DFT results

Compound, Symmetry, Case, Method, Remark, Result, lab value
φ-AgIn2, I4/mcm, -3% biaxial strain in the (110) plane, PBEsol, without LO-TO splitting, highest optical phonon frequency at Γ 198 cm^-1, -
TiNiSi, P-62m, -, r2SCAN, -, D_calc 5.757 g cm⁻³; mean nearest-neighbour distance 2.412 Å; lattice parameter along the a axis 6.057 Å; c-axis length 3.667 Å; mean Ni-site bond distance (CN = 12) 2.629 Å, -
Ba₃Sr₃AsP₂Br₃, "Cm, No. 8", -, PBEsol, doubtful, electron effective mass m* 0.45 m₀, -
CaZrN₂, "R3̄m, No. 166", "(0001) biaxial strain, ε_∥ = +1%, ε_⊥ = 0", HSEsol, -, calculated minimum direct band gap 2.109 eV, -
BaBePH, P3m1, -, r²SCAN+D3(BJ)-ATM, -, volume per atom 17.2 A^3/atom, -
ZrIrZnIn, "F4̄3m, No. 216", -, r2SCAN, -, volume per atom 17.3 A^3/atom, -
YSc₂In₃, "P4/mmm, No. 123", -, PBEsol, -, basal-plane resistivity scaling figure of merit (ρ_0λ) 24.43 10⁻¹⁶ Ω m²; ρ × λ parallel to the c axis 32.10 10⁻¹⁶ Ω m²; ν_VRH 0.345, -
Co₂Pd₃Pt₃, "Fmmm, No. 69", -, r2SCAN, -, mean density of states in a window of roughly ±0.4 eV centred on E_F 0.982 states/eV per atom; DOS spin polarization near E_F -41.46 %; maximum zone-centre phonon frequency ω_max of the modelled cell 248.4 cm^-1; largest atomic spin magnetic moment 2.294 Bohr magnetons, -
HfO₂, "P4₂/nmc, No. 137", "biaxial ε_∥ = -2.4%, (100) plane", PBEsol, -, calculated energy band gap 4.43 eV, unstrained HfO2 (phase not stated): band gap 5.68 eV (approximate value)
HfSnGe2O8, Imm2, -, HSE06, -, calculated minimum direct band gap 3.475 eV, -
BeZnTeS, "Pm, No. 6", -, r2SCAN, -, average ε_∞ 6.400; long-wavelength refractive index n_∞ averaged over polarisation directions 2.530, -
LaAuZn₂In, "F222, No. 22", -, HSE06, -, mean density of states in a window of roughly ±0.4 eV centred on E_F 0.525 states/eV per atom, -
PdCu₄, "I4/m, No. 87", "under uniaxial strain of +2.25% in the [001] direction, other dimensions fixed", MEAM (force field), -, softest optical mode frequency at q = 0 (negative if unstable) 148.2 cm^-1, -
D1a WNi₄, -, +2% [100] uniaxial strain, BLYP, -, volume per atom 12.3 A^3/atom, unstrained WNi4 (I4/m): volume 11.67 Å³/atom (diffraction)
CrTiWN₃, "P3m1, No. 156", -, optB88-vdW, -, volume per atom 9.5 A^3/atom, -
CaScNi₂Al₄, "Amm2, No. 38", -, MACE-MPA-0 (machine-learned potential), without LO-TO splitting, highest optical phonon frequency at Γ 335 cm^-1, -
Mg5STe4, I-4, -, LDA, -, electron effective mass m* 0.16 m₀, -
IrAl₄, "R3̄m, No. 166", -, HSE06, -, calculated energy band gap 0.00 eV, -
zinc-blende GaSb, F-43m, -, AM05, -, volume per atom 28.8 A^3/atom, -
ZnTiF₆, "Fm3̄m, No. 225", -, HSE06, -, calculated energy band gap 6.68 eV, -
CaAg₂Ge₂, "I4/mmm, No. 139", keeping the CaNi₂Ge₂ lattice, r2SCAN, -, ρ × λ parallel to the c axis 10.89 10⁻¹⁶ Ω m², -
CaAlSiO4F, C2/c, -, r2SCAN, -, average ε_∞ 2.779; long-wavelength refractive index n_∞ averaged over polarisation directions 1.667, -
BaNiZnH6, P-6m2, -, PBEsol, -, Debye temperature from elastic wave velocities 424.9 K, -
Lu₂S₂O₆ClF, "Pm, No. 6", -, r2SCAN, -, hole conductivity effective mass (directional harmonic mean) 4.495 m₀; maximum zone-centre phonon frequency ω_max of the modelled cell 1049 cm^-1, -
MgInGaO₄, "R3m, No. 160", "biaxial ε_∥ = -2%, (0001) plane", HSE06+BSE, -, real part of the complex refractive index at 589 nm with excitonic effects 1.955, -
Cs₃KRb₂Au₃Cl₃, "Cm, No. 8", -, r²SCAN+D4, -, volume per atom 40.5 A^3/atom, -
Cs2K2BeBi2, R-3m, -, PBEsol, -, bulk elastic modulus 12 GPa, -
Rb₂SnH₆, "P3̄m1, No. 164", -, PBEsol, -, hole conductivity effective mass (directional harmonic mean) 0.773 m₀; VRH shear modulus G 12.55 GPa; Young's modulus (Voigt–Reuss–Hill average) 30.70 GPa; C11 41.85 GPa; C12 11.55 GPa, -
PbB2HfSe6, R-3, -, r²SCAN+rVV10, -, formation energy per atom -0.56 eV atom⁻¹, -
ZrTi₂NbN₄, "R3m, No. 160", -, PBEsol, -, formation energy per atom -1.72 eV atom⁻¹, -
chalcopyrite CdSiP₂, -, at p = 1 GPa, mBJ, -, calculated energy band gap 2.06 eV, CdSiP2 (I-42d) at ambient pressure: band gap 2.2 eV
NaKInGaF₆, "F4̄3m, No. 216", +4.5% [001]/[110] shear strain, PBEsol, -, strain energy per atom 1.128 meV per atom; τ_shear 0.603 GPa, -